Computed values

[rev-vdW-DF2] h-BN (P63/mmc): elastic stiffness constant C33 = 36.22 GPa, elastic stiffness constant C44 = 3.82 GPa, ν (Hill average) = 0.226 [experiment: C33 = 32 GPa (hexagonal), C44 = 7.7 GPa (hexagonal layered, inelastic x-ray scattering), Poisson's ratio = 0.23 (hexagonal)]
[GGA-PBEsol] Ba1 Li2 S2 (P-3m1): elastic stiffness constant C33 = 89.70 GPa, elastic stiffness constant C44 = 31.85 GPa, ν (Hill average) = 0.234, polycrystalline longitudinal elastic wave velocity vl = 4.921 km s⁻¹, polycrystalline transverse sound velocity = 2.901 km s⁻¹, elastic-constant Debye temperature TD = 340.1 K
[GGA-PBEsol] Ba1 Ca1 O6 Ti2 (P4/mmm): elastic stiffness constant C33 = 334.1 GPa, elastic stiffness constant C44 = 89.06 GPa, ν (Hill average) = 0.264, polycrystalline longitudinal elastic wave velocity vl = 7.902 km s⁻¹, polycrystalline transverse sound velocity = 4.477 km s⁻¹, elastic-constant Debye temperature TD = 647.4 K
[PBE+D3(BJ)] 1T-hafnium diselenide (P-3m1): elastic stiffness constant C33 = 46.46 GPa, elastic stiffness constant C44 = 14.43 GPa, ν (Hill average) = 0.204
[GGA-PBEsol] aluminium phosphate (I-4): elastic stiffness constant C33 = 60.03 GPa, elastic stiffness constant C44 = 15.50 GPa, polycrystalline longitudinal elastic wave velocity vl = 4.685 km s⁻¹, polycrystalline transverse sound velocity = 3.148 km s⁻¹, elastic-constant Debye temperature TD = 408.1 K [experiment: AlPO4 (α-quartz type, P3121): longitudinal speed of sound = 5.29 km/s (298 K, Hill average from single-crystal constants, ultrasonic pulse), transverse speed of sound = 3.55 km/s (298 K, Hill average from single-crystal constants, ultrasonic pulse), Debye temperature = 492.5 K (298 K, from elastic constants, ultrasonic pulse)]
[PBEsol+D3(BJ)] 2H-silicon carbide, B4-type starting model: elastic stiffness constant C33 = 556.2 GPa, elastic stiffness constant C44 = 150.0 GPa, total-energy difference E − E_P63mc = 4.20 meV atom⁻¹, ν (Hill average) = 0.176, empirically predicted hardness HV = 27.97 GPa, polycrystalline longitudinal elastic wave velocity vl = 12.09 km s⁻¹ [experiment: SiC (phase not stated): Vickers hardness = 2600 kgf/mm², longitudinal speed of sound = 13.06 km/s (approximate); SiC (α, P63mc): Poisson's ratio = 0.168]
[r²SCAN] Ga2 In1 P3 (I-4m2): elastic stiffness constant C33 = 128.3 GPa, elastic stiffness constant C44 = 58.50 GPa, ν (Hill average) = 0.257, empirically predicted hardness HV = 7.053 GPa, polycrystalline longitudinal elastic wave velocity vl = 5.715 km s⁻¹, polycrystalline transverse sound velocity = 3.268 km s⁻¹
[GGA-PBEsol] La2F3Br3 (P-6): elastic stiffness constant C33 = 104.2 GPa, elastic stiffness constant C44 = 6.72 GPa
[PBE+D3] cesium selenide (P63/mmc): elastic stiffness constant C33 = 21.31 GPa, elastic stiffness constant C44 = 9.70 GPa
[PBE+D3(BJ)] In4 S1 Se2 Te1 (P3m1): elastic stiffness constant C33 = 36.85 GPa, elastic stiffness constant C44 = 8.31 GPa
[GGA-PBE] K1 La1 Nb2 O6 (P4/mmm): elastic stiffness constant C33 = 378.4 GPa, elastic stiffness constant C44 = 64.15 GPa
[GGA-PBE] In1 N3 Sc2 (I4/mmm): elastic stiffness constant C33 = 300.8 GPa, elastic stiffness constant C44 = 133.5 GPa, ν (Hill average) = 0.227, polycrystalline longitudinal elastic wave velocity vl = 7.827 km s⁻¹, polycrystalline transverse sound velocity = 4.650 km s⁻¹, elastic-constant Debye temperature TD = 668.2 K
[SCAN] wurtzite InP (P63mc): elastic stiffness constant C33 = 140.5 GPa, elastic stiffness constant C44 = 29.09 GPa, ν (Hill average) = 0.284, empirically predicted hardness HV = 5.304 GPa, polycrystalline longitudinal elastic wave velocity vl = 4.946 km s⁻¹, polycrystalline transverse sound velocity = 2.716 km s⁻¹ [experiment: InP (F-43m): Knoop hardness = 5.4 GPa; InP (zincblende, F-43m): Poisson's ratio = 0.369 (300 K, stress and strain within {111} plane; derived from measured elastic constants, ultrasonic wave velocity), longitudinal speed of sound = 5.13 km/s (300 K), transverse speed of sound = 3.1 km/s (300 K)]
[GGA-PBE] Cd1 Se2 Zn1 (P3m1): elastic stiffness constant C33 = 92.27 GPa, elastic stiffness constant C44 = 16.49 GPa, ν (Hill average) = 0.330, polycrystalline longitudinal elastic wave velocity vl = 3.762 km s⁻¹, polycrystalline transverse sound velocity = 1.897 km s⁻¹, elastic-constant Debye temperature TD = 212.0 K
[rev-vdW-DF2] H1 S1 (P41212): elastic stiffness constant C33 = 17.68 GPa, elastic stiffness constant C44 = 9.45 GPa, ν (Hill average) = 0.278
[GGA-PBEsol] Mo3CrN4 (P-3m1): elastic stiffness constant C33 = 822.1 GPa, elastic stiffness constant C44 = 289.9 GPa, ν (Hill average) = 0.234, polycrystalline longitudinal elastic wave velocity vl = 8.963 km s⁻¹, polycrystalline transverse sound velocity = 5.280 km s⁻¹, elastic-constant Debye temperature TD = 827.7 K